Simulation summary

crystal; space group; case; theory; remark; result; experiment
Hf3SSeTe4; No. 156; +0.8% (0001) biaxial strain; HSE06+D3(BJ); -; density of states within about 0.2 eV of the Fermi level 0.075 states/eV per atom; -
Ti2V3Cu; R-3m; -; hybrid DFT (HSE06); -; computed band gap 0.0 eV; -
Cs2PtF6; Fm-3m; -; DFT (PBEsol); -; static dielectric constant 6; -
Mg7In; No. 187; -; hybrid DFT (HSE06); -; computed band gap 0.0 eV; -
LiH4PCO3; No. 14; uniaxial strain ε = +2.4% along [010]; r2SCAN+D3(BJ)-ATM; -; volume 10 Å³ per atom; unstrained LiH4PCO3 (P21/c): volume = 9.95 Å³/atom (85 K, diffraction)
SrRuFeO6; No. 149; -; rev-vdW-DF2; doubtful: the run may have ended in a false, metastable or unconverged electronic or spin state; largest spin moment on one atom 0.000 μB; -
Cu2TeI6; No. 148; -; rVV10; -; bulk modulus 19 GPa; -
ScGaV2O8; No. 2; -; M05-2X; -; computed band gap 6.8 eV; -
CI4; I-42m; -0.8% uniaxial strain along [110]; r2SCAN+D3(BJ); -; volume 37 Å³ per atom; -
silver(I) cyanide; No. 160; +1% (11-20) biaxial strain, out-of-plane dimension fixed; DFT (LDA); doubtful: it relaxed to a cell whose proportions differ from the given one's by over 8%; electron effective mass 0.51 electron masses; -
Li5CuO2Te; No. 123; -; MACE-MPA-0 (machine-learned potential); without LO-TO splitting; highest zone-center phonon 622 cm⁻¹; -
Li8SnGeO8; Amm2; -; mBJ; -; electron effective mass 0.78 electron masses; -
iron monotelluride; No. 194; -; WC; -; volume 19 Å³ per atom; volume = 17.67 Å³/atom (diffraction)
ordered Sr2AsCl0.5Br0.5; No. 2; under 6 GPa; DFT (r2SCAN); -; volume 28 Å³ per atom; -
ZrTaMo2S8; No. 25; +2% (010) biaxial strain; vdW-DF-C09; -; density of states within about 0.4 eV of the Fermi level 0.539 states/eV per atom; -
ordered Ga0.2Al0.8As0.2Sb0.8; No. 44; -; TASK; doubtful; electron effective mass 0.19 electron masses; -